Simulation summary

Formula	Space group	System	Theory	Remark	Result	experiment
β-tellurium(VI) oxide	-	-2.4% uniaxial strain along [0001]	DFT-PBEsol	-	mean atomic volume 11.7 Å³/atom	unstrained TeO3 (R-3c): volume 11.27 Å³/atom (diffraction)
iron disilicide (FeSi2)	Cmce	-	mTASK	doubtful	electron effective mass 5.23 m0	-
Mg2InSbO6	R3	-	DFT-HSE06	-	calculated lowest direct band-gap energy E_dir 4.209 eV; optical transition energy (median) 11.38 eV	-
Sc2Al3BN6	R3	-	HSE06+BSE	-	binding energy of the lowest zero-momentum exciton 0.584 eV; spectral position of the lowest-energy bright exciton 4.143 eV; n at 589 nm including e–h interaction 2.496	-
Hf2IrPdSi2	Pmc2_1	-	DFT-r2SCAN	-	D_calc 12.44 g/cm³; mean nearest-neighbour distance 2.546 Å	-
Mn3FeAl4	P4/mmm	-4.5% uniaxial strain along [001]	DFT (LDA)	-	strain-induced change in total energy 6.877 meV per atom; uniaxial stress (+ tensile, − compressive) -2.517 GPa	-
Ag2TiN2	P-3m1	-	r2SCAN+SOC	-	formation energy from the elements -0.34 eV atom⁻¹	-
V3Zn	Pm-3m	-	LAK	-	DOS within ~0.2 eV of EF 0.691 states/eV per atom; average vF 3.535 10⁵ m/s; spin polarisation in the vicinity of the Fermi level -10.47 %; maximum local spin moment 0.557 μ_B	-